Simulation summary

TlGaSe2 (100) [No. 140], 15.6 Å slab
functional: HSE06@PBE
calculated band gap: 0.96 eV
experiment: bulk TlGaSe2 (C2/c): band gap = 1.93 eV

TiSnSi8C10 [No. 6]
functional: mBJ
calculated band gap: 1.89 eV

CdZnS2 [No. 160]
functional: PBEsol
calculated band gap: 1.25 eV

BN [No. 187], sheet, 3 layers thick
functional: optB88-vdW
calculated band gap: 4.16 eV
experiment: BN (P-6m2): optical gap = 6.15 eV (nanostructure, 1 layer, 4 K, deep-UV reflectance contrast)

AlB2-type HfB2 (11-20) [No. 191], 7.8 Å slab
functional: vdW-DF
calculated band gap: 0.00 eV
experiment: bulk HfB2 (P6/mmm): band gap = 0 eV (a metal, no gap)

InN [F-43m], (110) surface, 8.9 Å film
functional: LDA
calculated band gap: 0.40 eV
experiment: bulk InN (zincblende, F-43m): band gap = 0.61 eV (direct)

β-Ge3N4 [P63/m], (0001) surface, 7.8 Å film
functional: HSE06@PBE
calculated band gap: 1.77 eV

HfZrSiGeO8 [No. 6]
functional: HSE06@PBE
calculated band gap: 5.59 eV

ZrSnS2Se2 [No. 10], sheet, 2 layers thick
functional: rVV10
calculated band gap: 0.00 eV

Cr2CO (11-20) [No. 187], 5.4 Å slab
functional: AM05
remark: doubtful
calculated band gap: 0.00 eV

Hf3S2Se2Te2 [C2/m], sheet, 1 layer
functional: rev-vdW-DF2
calculated band gap: 0.00 eV

Cu2S, (001) film, thickness ~8 Å, Ag replacing the outermost Cu atoms
functional: r2SCAN
calculated band gap: 0.85 eV

Ta3CN2 (010) [No. 38], 9.2 Å slab
functional: RPBE
calculated band gap: 0.00 eV

RuIr (11-20) [No. 187], 9.5 Å slab
functional: LDA
calculated band gap: 0.00 eV

Ta2O5 [Cmmm], (110) surface, 3.7 Å film
functional: PBE0@PBE
calculated band gap: 5.44 eV
experiment: bulk Ta2O5 (phase not stated): band gap = 3.9 eV

HfMoP (10-10) [No. 189], 12.0 Å slab
functional: PBE
calculated band gap: 0.00 eV

diaspore (HAlO2) [Pnma], (010) surface, 5.7 Å film
functional: PBE0@PBE
calculated band gap: 6.95 eV

In3AlGa2N6 [No. 157]
functional: r2SCAN
calculated band gap: 0.83 eV

CaCO [I4mm], (100) surface, 7.2 Å film
functional: PBE
calculated band gap: 0.00 eV

NaLiCu2O2 [No. 71]
functional: HSE06+D4
calculated band gap: 2.51 eV

Hf3S4Se2 [No. 8], sheet, 2 layers thick
functional: PBE
calculated band gap: 0.67 eV

corundum-type In2O3 [R-3c], (0001) surface, 4.9 Å film
functional: LDA
calculated band gap: 1.33 eV
experiment: bulk In2O3 (corundum (α), R-3c): optical gap = 3.7 eV

HgTiN2 [P3m1], (11-20) surface, 3.4 Å film
functional: PBE
calculated band gap: 1.59 eV

Cu2InAlSe4 (11-20) [No. 164], 7.9 Å slab
functional: PBE
calculated band gap: 1.61 eV